| Crystal | Space group | Functional | Result | observed |
|---|---|---|---|---|
| thallium magnesium chloride TlMgCl3 | Pm-3m, No. 221 | r2SCAN | shear modulus 22 GPa; Young's modulus 54 GPa | - |
| magnesium cadmium zinc sulfide Mg2CdZnS4 | Pm, No. 6 | HSEsol | calculated band-gap energy 3.19 eV | - |
| iron oxide FeO | Cmcm, No. 63 | r2SCAN+U | maximum local magnetic moment 3.44 Bohr magnetons; saturation magnetisation μ_0M_s 0.00 T; energy by which FM order is favored over the best competing order -36 meV per magnetic atom | FeO (Fm-3m): ordered moment = 4.03 μB (for Fe, for the composition Fe₀.₉₉O, at 8 K, by neutron diffraction, on a powder) |
| Sc2Rh3Sn3 | P63/mcm | r2SCAN | magnetic moment per atom 0.00 μ_B/atom | - |
| europium manganese silicide EuMnSi | P6_3/mmc, No. 194 | r2SCAN | density ρ 5.81 g/cm^3; formation energy with respect to competing phases 131 meV atom⁻¹; cohesive energy (E_coh) 3.74 eV atom⁻¹; D(E_F) 0.37 per eV per atom | - |
| α-Sn2P2O7 | P2_1/c, No. 14 | r2SCAN | ΔH_f -2.04 eV atom⁻¹ | - |
| CsSnI3 | Pnma | PBE | ΔH_f -0.97 eV atom⁻¹ | - |
| LaNCl | C2/m, No. 12 | r2SCAN+rVV10 | bulk elastic modulus 36 GPa | - |
| cesium copper zirconium telluride CsCuZrTe3 | P2/m, No. 10 | r2SCAN+rVV10 | ΔH_f -0.95 eV atom⁻¹ | - |
| CuAlGeS4 | Imma, No. 74 | r2SCAN | shear modulus 48 GPa; Young's modulus 124 GPa | - |
| CsKZrF6 | F-43m | r2SCAN0 | calculated band-gap energy 10.64 eV | - |
| thorium cobalt silicide Th3Co4Si4 | Immm, No. 71 | PBE | cell volume per atom 17.5 Å3/atom | - |